First-principles data

compound & symmetry & measured & method & volume per atom [Å3/atom] \\
\hline
HT-clinoenstatite MgO$_{3}$Si & - & MgO3Si (Pbca): volume = 10.41 Å³/atom (diffraction) & rigid-ion Morse (force field) & 11.0 \\
brannerite CdO$_{6}$V$_{2}$ & - & volume = 12.01 Å³/atom (diffraction) & optB88-vdW & 12.0 \\
cubic Cd$_{3}$Nb$_{2}$Sb$_{4}$ & P$\bar{4}$3m & - & r2SCAN & 29.2 \\
rhombohedral Cu$_{3}$InO$_{2}$ & R$\bar{3}$m & - & PBEsol & 15.4 \\
cubic AgCl$_{4}$Li$_{3}$ & Pm$\bar{3}$m & - & PW91 & 19.2 \\
thortveitite-type Sc2Ge2O7 & C2/m & - & PBE & 12.8 \\
Pt & Fm-3m & volume = 15.08 Å³/atom (diffraction) & PBE & 15.6 \\
monoclinic Co$_{2}$Fe$_{3}$Ni$_{7}$ & P2/m & - & MACE-MPA-0 (machine-learned potential) & 11.2 \\
ScAlN2 & Cm & - & PBE & 12.3 \\
tetragonal SeTe & P4/mmm & - & PBE+D4 & 26.9 \\
rhombohedral ordered Cd$_{0.2}$Zn$_{0.8}$S & R3m & - & PET-OMAD-S+D3(BJ) (machine-learned potential) & 19.7 \\
tetragonal CdSe & P4/nmm & CdSe (P63mc): volume = 28.05 Å³/atom (diffraction) & MACE-MPA-0+D3(BJ) (machine-learned potential) & 26.1 \\